Computed values

crystal	space group	case	lab value	theory	remark	result
HfZr2CN2	I4mm	(110) surface, 6.9 Å film	-	DFT-LDA	-	vacuum work function 2.89 eV
fcc copper(110) surface	-	6.3 Å thick film	-	LDA (VWN)	doubtful	density of states within about 0.2 eV of the Fermi energy 0.284 states/eV per atom
L12 Ni3Pd(111) surface	-	4.2 Å thick film	-	r2SCAN meta-GGA	-	density of states within about 0.2 eV of the Fermi energy 1.172 states/eV per atom; spin polarization near E_F -71.18 %; largest on-site spin moment 0.836 μ_B
Be2Br3Cl	Cm	-	-	PBEsol+D3	-	V/N 24.2 Å³/atom
Ge9Sn2Si	Cm	-	-	DFT-LDA	-	V/N 23.7 Å³/atom
Mg2ZnO3	I4/mmm	N_O (next to 2 Mg and 4 Zn), site fraction 1/15	-	GGA-PBEsol	-	lattice parameter a 2.980 Å; c lattice constant 12.81 Å; average nearest-neighbor distance at the 6-coordinate dopant site 2.081 Å; change in cell volume per atom -0.011 %
Sn2SSe3	P2_1/m	two-dimensional (2D) nanosheet, 2-layer-thick film	-	PBEsol+D3(BJ)	-	hole effective mass (harmonic mean over directions) 0.356 mₑ
Sc2TaNbO8	P2	-	-	HSEsol	-	theoretical bandgap energy 5.22 eV
Sb2Se3 (antimony(III) selenide)	Pnma	two-dimensional (2D) nanosheet, 2-layer-thick film	-	PET-OMAD-S+D3(BJ) (machine-learned potential)	-	cleavage energy 0.85 J/m2
In2AlP2Sb	Imm2	V_In^0 (next to 4 P), 30 atoms per supercell	-	HSE06 hybrid DFT	-	theoretical widest DOS gap near the Fermi level E_F 0.828 eV; theoretical E_gap (HOMO-LUMO) 0.000 eV; largest on-site spin moment 0.149 μ_B
TaVC	P3m1	-	-	GGA-PBEsol	-	V/N 12.2 Å³/atom
Hf3Zr2C5	Immm	-	-	GGA-PBEsol	-	lattice parameter a 3.280 Å; lattice constant b 4.634 Å; c lattice constant 16.39 Å; theoretical density 10.37 g/cc; average nearest-neighbor distance ⟨d_NN⟩ 2.313 Å; min. internuclear distance 2.309 Å
YSc2AlN4	P2/m	-	-	GGA-PBEsol	-	theoretical E_gap (HOMO-LUMO) 0.162 eV
Ba2PdO3	Immm	-	volume = 17.39 Å³/atom (diffraction)	GGA-PBE	-	V/N 18.1 Å³/atom
MoReS2Te2	Imm2	-	-	GGA-PBEsol	-	lattice parameter a 6.940 Å; lattice constant b 7.220 Å; c lattice constant 10.16 Å; theoretical density 7.846 g/cc; average nearest-neighbor distance ⟨d_NN⟩ 2.480 Å; min. internuclear distance 2.334 Å
zinc-blende SiGe(110) surface	F-43m	5.9 Å slab, dangling bonds saturated with H	Si0.5Ge0.5 (alloy, amorphous): optical gap = 1.45 eV (film, hydrogenated a-Si,Ge:H, about 50 at.% Ge, glow discharge, Tauc plot)	HSEsol	-	theoretical bandgap energy 2.15 eV